PtPd (space group No. 187) | PBEsol+SOC | near-Fermi-level density of states (DOS, window half-width ≈ 0.2 eV) 1.835 states/eV per atom
ordered In0.2Al0.8P (space group No. 160) | GFN1-xTB (tight binding) (remark: without LO-TO splitting) | maximum zone-center phonon frequency (no LO-TO splitting) 409 cm⁻¹
RbAu (rubidium auride) (space group No. 225) | SevenNet-0 (machine-learned potential) | cell volume per atom 47.2 A^3/atom [experiment: RbAu (Pm-3m): volume 34.41 Å³/atom (293 K, diffraction)]
B2NAs (space group No. 122) | WC | calculated bandgap energy 1.91 eV
Cs2SeSO5 (space group No. 1) | r²SCAN (remark: doubtful) | m_e* 3.11 m_0
ZrTiPd (space group No. 129) | HSE | frequency of the lowest Γ-point optical mode (negative values denote imaginary frequencies) 81.20 cm⁻¹
MgCdO2 (space group I-42d) | GGA-PBEsol (remark: without LO-TO splitting) | maximum zone-center phonon frequency (no LO-TO splitting) 546 cm⁻¹
Zr4AgCu (space group I422) | GGA-PBEsol | product of resistivity and electron mean free path in the ab plane 11.36 10⁻¹⁶ Ω m² | ρλ product along [001] 10.20 10⁻¹⁶ Ω m² | ν (Hill average) 0.455 | polycrystalline P-wave velocity 4.167 km s⁻¹ | isotropic aggregate V_S 1.194 km s⁻¹ | Debye temperature (elastic) 150.6 K
NiRhAl3 (space group Cmcm) | r²SCAN | average bond length from Rh to its 8 closest atoms 2.556 Å
CaSnF6 (space group Fm-3m) | DFT-LDA | calculated bandgap energy 5.48 eV
SnGe4C7 (space group No. 156) | HISS | near-Fermi-level density of states (DOS, window half-width ≈ 0.4 eV) 0.126 states/eV per atom
rhombohedral Bi (space group R-3m), +1.6% biaxial strain in the (11-20) plane | DFT-LDA | cell volume per atom 34.5 A^3/atom [experiment: unstrained Bi (R-3m): volume 35.38 Å³/atom (diffraction)]
TlGaPAs (space group R3m) | PBEsol+D3(BJ) (remark: doubtful: it includes the strain energy of another functional's geometry) | ΔH_f 0.03 eV atom⁻¹
ZnAg3 (space group No. 47) | GGA-PBEsol | near-Fermi-level density of states (DOS, window half-width ≈ 0.2 eV) 0.273 states/eV per atom | avg. Fermi velocity v_F 10.88 10⁵ m/s | modulus of rigidity (Hill average) 25.33 GPa | aggregate Young's modulus Y (VRH) 70.85 GPa | free-carrier plasma energy averaged over all directions 8.860 eV | orientationally averaged ρλ figure of merit 8.450 10⁻¹⁶ Ω m²
ordered Ga0.25Al0.75P0.75Sb0.25 (space group No. 156) | MACE-MPA-0 (machine-learned potential) | bulk modulus 77 GPa
w-boron nitride | PET-MAD-S 1.6 (machine-learned potential) | cell volume per atom 5.9 A^3/atom [experiment: BN (F-43m): volume 5.91 Å³/atom (diffraction)]
HoCo3B2 (space group No. 191) | SevenNet-l3i5 (machine-learned potential) | cell volume per atom 10.8 A^3/atom [experiment: volume 10.99 Å³/atom (diffraction)]
ordered AlP0.5As0.5 (space group No. 26), +1.5% [100] uniaxial strain | r²SCAN | calculated smallest valence-to-conduction band gap at the same k-point 1.967 eV
Cd2ZnSSe2 (space group No. 156) | GGA-PBEsol | calculated smallest valence-to-conduction band gap at the same k-point 0.550 eV
ordered K0.2Na0.8F (space group No. 166) | r²SCAN | calculated bandgap energy 7.09 eV
CsNaCdTe2 (space group No. 119) | GGA-PBEsol (remark: doubtful) | ε(0) 12.2
ordered Cd0.75Zn0.25Te (space group No. 25) | GGA-PBEsol (remark: doubtful) | ε(0) 11.9
BaMnSO (space group No. 11) | GGA-PBEsol | a-axis lattice constant 6.659 Å | lattice constant b 6.020 Å | c 7.935 Å | ρ 5.260 g/cc | nearest-neighbor distance averaged over all atoms 2.264 Å | angle β between the conventional lattice vectors a and c 107.4 degrees
Zr2Bi (space group No. 139), same cell size and shape as Ti2Bi | HSE | frequency of the lowest Γ-point optical mode (negative values denote imaginary frequencies) 63.61 cm⁻¹